{"compound": "V3CoO8", "space_group": "Iba2", "method": "HSE", "sizes of the largest moments within atomic spheres (Co) [μB]": 2.58, "sizes of the largest moments within atomic spheres (V) [μB]": 0.73, "measured": "V3CoO8 (alpha, orthorhombic Ibam): ordered moment = 3.53 μB (for Co, 5 K, single crystal neutron diffraction)"}
{"compound": "Rb5Ti2F12", "space_group": "P1", "method": "HSE", "sizes of the largest moments within atomic spheres (Ti) [μB]": 0.71}
{"compound": "UNa2Rb3F9", "space_group": "P-3m1", "method": "HSE", "sizes of the largest moments within atomic spheres (U) [μB]": 1.66}
{"compound": "CsNaUCl6", "space_group": "P-31c", "method": "HSE", "sizes of the largest moments within atomic spheres (U) [μB]": 1.88}
{"compound": "thortveitite-type manganese(II) diarsenate", "method": "HSE", "sizes of the largest moments within atomic spheres (Mn) [μB]": 4.25}
{"compound": "Ti4V2O9", "space_group": "Cc", "method": "HSE", "sizes of the largest moments within atomic spheres (V) [μB]": 2.08, "sizes of the largest moments within atomic spheres (Ti) [μB]": 0.62}
{"compound": "NbI2Cl5", "space_group": "I4mm", "method": "HSE", "sizes of the largest moments within atomic spheres (I) [μB]": 0.15}
{"compound": "Ce4BaS8", "space_group": "C2/m", "method": "HSE", "sizes of the largest moments within atomic spheres (Ce) [μB]": 0.97}